{"formula": "monoclinic wolframite-type CuWO₄", "sg": "P2/c", "xc": "r2SCAN", "remark": "not the ground state", "mean atomic volume [Å³/atom]": 10.9, "lab value": "CuWO4 (P-1): volume = 11.02 Å³/atom (diffraction)"}
{"formula": "C6N6S3", "sg": "P21", "case": "at 2 GPa", "xc": "HSE06+D3", "mean atomic volume [Å³/atom]": 14.5, "lab value": "C6N6S3 (Pbca) at ambient pressure: volume = 18.88 Å³/atom (diffraction)"}
{"formula": "rhombohedral Au₂Zn₃Ga₃", "sg": "R32", "xc": "LDA", "mean atomic volume [Å³/atom]": 15.2}
{"formula": "pyrochlore Lu₂Ru₂O₇", "xc": "PBEsol", "remark": "doubtful", "mean atomic volume [Å³/atom]": 11.3}
{"formula": "YGeTaO6", "sg": "P-31c", "xc": "PBEsol", "mean atomic volume [Å³/atom]": 12.1}
{"formula": "orthorhombic H₅NCl₂", "sg": "Imm2", "xc": "rev-vdW-DF2", "mean atomic volume [Å³/atom]": 13.9}
{"formula": "tetragonal TaRhAu", "sg": "I4mm", "xc": "LDA", "mean atomic volume [Å³/atom]": 15.7}
{"formula": "tetragonal HfTiNbPb", "sg": "P4mm", "xc": "N12", "mean atomic volume [Å³/atom]": 19.7}